Computed values

- fcc Co, +0.5% [111] uniaxial strain: WC electronic density of states near the Fermi level (within about 0.2 eV) 1.123 states/eV per atom, average Fermi velocity 3.870 10⁵ m/s, spin polarization P close to the Fermi level -73.36 %, largest local magnetic moment (spin contribution) 1.733 Bohr magnetons, strain energy per atom 0.255 meV atom⁻¹, longitudinal stress in uniaxial tension (+) or compression (−) 2.084 GPa [experiment: Co (cubic close-packed (fcc), nanocrystalline, Fm-3m): ordered moment 1.8 μB (film, 21.6 nm, for Co, 300 K, SQUID magnetometry)]
- AgNiCu2Al4 [Pmmm]: r2SCAN electronic density of states near the Fermi level (within about 0.2 eV) 0.192 states/eV per atom